When Si (Fd-3m) is measured, the volume is 20.02 Å³/atom (298 K, diffraction). At the B3LYP level, diamond cubic Si (space group Fd-3m) shows a volume of 20.6 Å³/atom.
At the vdW-DF3-opt2 level, CdI2-type HfTe₂ shows a longitudinal speed of sound of 2.71 km/s, a transverse speed of sound of 1.66 km/s and a Debye temperature of 173 K.
According to r²SCAN+D3, tetragonal PbO (space group No. 129) has an electronic permittivity of 5.93.
Measurements on Nb2AlC (P63/mmc) find a bulk modulus of 165 GPa (sound velocities). At the B3LYP level, Nb₂AlC MAX phase (space group No. 194) shows a bulk modulus of 163 GPa.
When GeP (C2/m) is measured, the band gap is 0.9 eV. At the r²SCAN0 level, monoclinic GeP (space group No. 12) shows a calculated band gap of 2.43 eV.
According to PBE+D3, NaCl-type LaS (remark: the same as without the splitting, since it is a metal in PBE+D3) has a highest phonon at Γ with LO-TO splitting of 267 cm⁻¹.
In the lab, KAl3(SO4)2(OH)6 (R-3m) shows a volume of 9.32 Å³/atom (diffraction). According to B3LYP, alunite (KAl₃(SO₄)₂(OH)₆) has a volume of 9.8 Å³/atom.
According to LAK, orthorhombic ErBiW₂O₉ (space group No. 62) has a formation energy of -2.59 eV/atom.
In the lab, ZnSc2S4 (Fd-3m) shows a = 10.483 Å (spinel). At the MS2 level, ZnSc₂S₄ thiospinel shows a lattice constant a of 10.483 Å.
In experiments on GaP (F-43m), the band gap is 2.3 eV (p-type). According to rVV10, zinc-blende GaP (space group No. 216) has a calculated band gap of 1.31 eV.
Experiment gives LiZnN (F-43m) a formation enthalpy of -137 kJ/mol, or -0.475 eV/atom (powder, high-temperature oxide melt drop solution calorimetry). At the vdW-DF-cx level, Nowotny–Juza LiZnN shows a formation energy of -0.35 eV/atom.
Measurements on YAl3 (P63/mmc) find a = 6.276, c = 4.582 Å. According to vdW-DF2, D019 YAl₃ has a lattice constant a of 6.438 Å and a lattice constant c of 4.591 Å.
When CuZn (Pm-3m) is measured, the C44 is 82.4 GPa (bcc, single crystal, ordered). At the DFT-PBE level, beta′-CuZn shows an elastic constant C33 of 122 GPa, an elastic constant C44 of 86.7 GPa and an elastic constant C66 of 86.7 GPa.
In experiments on Co2FeSi (Fm-3m), the formation enthalpy is -0.398 eV/atom (powder, 298 K, high-temperature direct synthesis calorimetry). According to RPA, Heusler Co₂FeSi (using the r²SCAN-relaxed structure) (remark: from ferromagnetic hcp Co) has a formation energy of -0.29 eV/atom.
As measured, CuMnO2 (C2/m) has a = 5.592, b = 2.883, c = 5.892 Å (on the paper's own axes). According to r²SCAN0, CuMnO2 (space group C2/m) has a lattice constant a of 5.599 Å, a lattice constant b of 2.867 Å, a lattice constant c of 5.856 Å and a cell angle β of 104.21 degrees.
As measured, HoNiSb (F-43m) has a band gap of 0.15 eV (thermal activation gap). According to B3LYP, HoNiSb (space group F-43m) (on the r2SCAN structure) (remark: 4f levels left out) has a calculated band gap of 0.90 eV.
When RbBH4 (Fm-3m) is measured, the formation enthalpy is -246 kJ/mol (298 K). According to revPBE+D3, cubic RbBH₄ (space group No. 216) has a formation energy of -0.40 eV/atom.
When CdSe (P63mc) is measured, the band gap is 1.8 eV (0 K). According to revPBE+D3, wurtzite CdSe has a calculated least direct gap of 0.78 eV.
As measured, Cu2NiSn (Fm-3m) has a volume of 13.26 Å³/atom (diffraction). At the DFT-PBEsol level, cubic Cu₂NiSn (space group No. 225) shows a volume of 13.3 Å³/atom.
At the r²SCAN+rVV10, corrected for spin-orbit coupling level, trigonal Cs₂HfF₆ (space group No. 164) shows a formation energy of -3.76 eV/atom.
In experiments on SrO (Fm-3m), a = 5.14 Å (rock salt, 298 K). According to DFT-PBE, rock-salt SrO (space group No. 225) has a lattice constant a of 5.196 Å.
According to BLYP, alpha-Ti₂O₃ has an elastic constant C33 of 290 GPa, an elastic constant C44 of 89.7 GPa and an elastic constant C66 of 88.3 GPa.
In experiments on NiO (Fm-3m), a = 4.18 Å (NaCl type, phase in directionally solidified NiO-Gd2O3 eutectic, X-ray diffraction). At the BEEF-vdW level, NiO (space group Fm-3m) shows a lattice constant a of 4.228 Å.
Experiment gives Ti5Ge3 (P63/mcm) a = 7.563, c = 5.228 Å (D8_8). According to r²SCAN+D4, hexagonal Ti₅Ge₃ (space group No. 193) has a lattice constant a of 7.534 Å and a lattice constant c of 5.180 Å.
Experimentally, InSb (F-43m) has a zone-centre TO phonon of 22.3 meV (zincblende). At the DFT-PBE level, zinc-blende InSb (space group No. 216) shows a TO phonon at Γ of 165 cm⁻¹.
At the revPBE+D3 level, Ca2InNbO6 (space group P21/c) shows an electronic permittivity of 4.76.
At the r²SCANh level, pyrite-type RhSe₂ shows a magnetic moment of 0.33 μB/atom.
Experiment gives Ag3PO4 (P-43n) a = 6.01 Å (H2_1, diffraction). According to SCAN, cubic Ag₃PO₄ (space group No. 218) has a lattice constant a of 6.001 Å.
As measured, Pb5S2I6 (C2/m) has a volume of 35.26 Å³/atom (diffraction). At the r²SCAN0 level, monoclinic Pb₅S₂I₆ (space group No. 12) shows a volume of 37.2 Å³/atom.
Experimentally, Sr3Ti2O7 (I4/mmm) has a volume of 12.92 Å³/atom (diffraction). At the vdW-DF3-opt2 level, n = 2 Ruddlesden–Popper Sr₃Ti₂O₇ shows a volume of 12.9 Å³/atom.
At the r²SCANh level, tetragonal BaMn₂P₂ (space group No. 139) shows a formation energy of -1.08 eV/atom.
Experiment gives CuS (P63/mmc) a formation enthalpy of -53.1 kJ/mol (298 K). According to revPBE, covellite CuS (space group P63/mmc) has a formation energy of -0.15 eV/atom.